Benchmark for CuAlTe2 (I-42d)

Lattice thermal conductivity at 300 K: measured: 0.032 W/(cm K), or 3.2 W/(m K) (thermal conductivity, chalcopyrite); 0.0325 W/(cm K), or 3.25 W/(m K) (thermal conductivity, chalcopyrite); 5.6 W/(m K) (thermal conductivity, 300 K, less the electrons' part) | calculated: Boltzmann equation in PET-MAD, on a structure that the potential relaxed and DFT didn't, by the Boltzmann equation in a learned potential 10.58 W/(m K)